Calculations on AlB2-type TaB2 with MACE-MPA-0 (a learned potential that was trained on PBE), at its own relaxed structure and not DFT's yield a formation energy of -0.67 eV per atom. Experimentally, it has a formation enthalpy of -50 kcal/mol, or -0.723 eV/atom (298 K). With LDA, we obtain for FeBr2 [P-3m1] a formation energy of -0.27 eV per atom. When it is measured, the formation enthalpy is -251 kJ/mol (298 K). Calculations on CTGS (Ca3Ga3TaSi2O14) with r²SCAN+rVV10, corrected for spin-orbit coupling yield a formation energy of -2.95 eV per atom. Calculations on NaBrO3 [P213] with HSE06 yield a formation energy of -0.51 eV per atom. Experimentally, NaBrO3 (P213) has a formation enthalpy of -334.1 kJ/mol (298.15 K, National Bureau of Standards evaluation of thermochemical measurements). With optB88-vdW, we obtain for Fe2GeO4 [Fd-3m] a formation energy of -1.45 eV per atom. With r²SCANh, we obtain for TbB4 [P4/mbm, no. 127] a formation energy of -0.68 eV per atom. With HSE06, corrected for spin-orbit coupling, we obtain for wurtzite MgTe [P6_3mc, no. 186] a formation energy of -1.03 eV per atom. Measurements on it find a formation enthalpy of -208 kJ/mol (wurtzite (B4), 298 K). With r²SCAN+D3, we obtain for La2O2Te [I4/mmm, no. 139] a formation energy of -3.33 eV per atom.